DFT results

## KSbSe₂ (P1̄)
r2SCAN-L results
volume: 31.4 Å³ per atom
experiment: volume 30.48 Å³/atom (diffraction)

## MnAl2O4 spinel (Fd-3m)
BLYP results
volume: 10.3 Å³ per atom

## roquesite (InCuS₂)
BEEF-vdW results
volume: 22.3 Å³ per atom
experiment: volume 21.04 Å³/atom (diffraction)

## OsCa₃LiO₆ (R3̄c)
DFT (PBE) results
volume: 12.4 Å³ per atom
experiment: volume 12.17 Å³/atom (290 K, diffraction)

## strontianite (SrCO₃) (Pnma)
r2SCAN+D3 results
volume: 12.7 Å³ per atom
experiment: volume 12.76 Å³/atom (diffraction)

## Mg₇Si₄O₁₆H₂ (C2)
B3LYP results
volume: 9.5 Å³ per atom
experiment: Mg7Si4O16H2 (Pmma): volume 9.28 Å³/atom (diffraction)

## vacancy-ordered double perovskite Rb2SnBr6 (Fm-3m)
r2SCAN meta-GGA results
volume: 34.6 Å³ per atom

## C15 Al₂Sc (Fd3̄m)
AM05 results
volume: 17.8 Å³ per atom

## AlB2-type ScB2 (P6/mmm)
PBE0 results
volume: 10.0 Å³ per atom
experiment: volume 10.08 Å³/atom (diffraction)

## WAl4 (Cm)
BLYP results
volume: 16.9 Å³ per atom

## B2 CsBr
vdW-DF-cx results
volume: 38.5 Å³ per atom

## ThS (Fm3̄m)
AM05 results
volume: 22.6 Å³ per atom
experiment: volume 22.93 Å³/atom (diffraction)

## V₄KO₁₀ (Cmcm)
DFT (PBEsol) results
volume: 13.1 Å³ per atom
experiment: volume 13.26 Å³/atom (diffraction)

## W₂BiEuO₉ (Pnma)
HSE06+D3 results
volume: 13.7 Å³ per atom
experiment: volume 13.99 Å³/atom (293 K, diffraction)

## Heusler Mn2VGa (Fm-3m)
revTPSS results
volume: 11.9 Å³ per atom
experiment: volume 14.15 Å³/atom (diffraction)

## orthorhombic SiS₂
rev-vdW-DF2 results
volume: 24.2 Å³ per atom
experiment: volume 24.96 Å³/atom (diffraction)